Task: estimate the vdW-DF-cx result for Ba-site K (KBa) (site 1 of 2) in Ba$_{3}$LaTe$_{4}$ (Cmmm, no. 65) (1 in every 12 substituted).
Answer: density of states within about 0.4 eV of the Fermi level 0.433 states/eV per atom

Q: What does PET-OMat-S (machine-learned potential) give for VS (Pnma, no. 62)?
A: The formation energy is -0.90 eV/atom.
Experiment gives VS (B8, P63/mmc) a formation enthalpy of -188 kJ/mol (298 K).

Q: What does r²SCAN+rVV10 give for neutral Ni on the Al site (NiAl) (next to 6 Ni) in Hf$_{2}$PdNi$_{3}$Al$_{2}$ (P3m1, no. 156) (32-atom supercell)?
A: The density of states within about 0.4 eV of the Fermi level is 0.547 states/eV per atom.

Q: What does r2SCAN meta-GGA give for In-site Co (CoIn) in chalcopyrite AgInSe$_{2}$ (I$\bar{4}$2d, no. 122) (1 in every 8 substituted)?
A: The net spin moment of the cell is 2 μB and the largest spin moment on one atom is 2.236 μB.

Q: What does DFT (PBEsol) give for Nb$_{2}$CN (P6$_{3}$/mmc, no. 194)?
A: The density of states within about 0.2 eV of the Fermi level is 0.368 states/eV per atom.

Task: estimate the PET-MAD-S 1.6 (machine-learned potential) result for In$_{12}$C$_{2}$P$_{3}$N (P1, no. 1).
Answer: formation energy 0.24 eV/atom

Task: estimate the r2SCAN meta-GGA result for rock-salt TaC.
Answer: volume 11.1 Å³/atom
In experiments on it, the volume is 11.04 Å³/atom (diffraction).

Q: What does r2SCAN meta-GGA give for Sr2Ni3Pd3Sn (P1)?
A: The density is 7.865 g/cm³, the mean distance to the nearest neighbour is 2.623 Å, the lattice constant a is 5.685 Å, the lattice constant b is 5.723 Å, the lattice constant c is 6.098 Å and the mean distance from Pd to its 9 nearest neighbours is 2.807 Å.